| Formula | experimental value | Functional | Average volume per atom [Å³/atom] |
|---|---|---|---|
| rock-salt titanium carbide | volume = 10.13 Å³/atom (diffraction) | DFT (PBE) | 10.2 |